Calculated properties

intermetallic ZrPtSn [F-43m, No. 216]; r2SCAN; average volume per atom 21.6 A^3/atom
wolframite-type magnesium wolframate [P2/c, No. 13]; HSE06; average volume per atom 10.9 A^3/atom [experimental value: volume = 10.98 Å³/atom (diffraction)]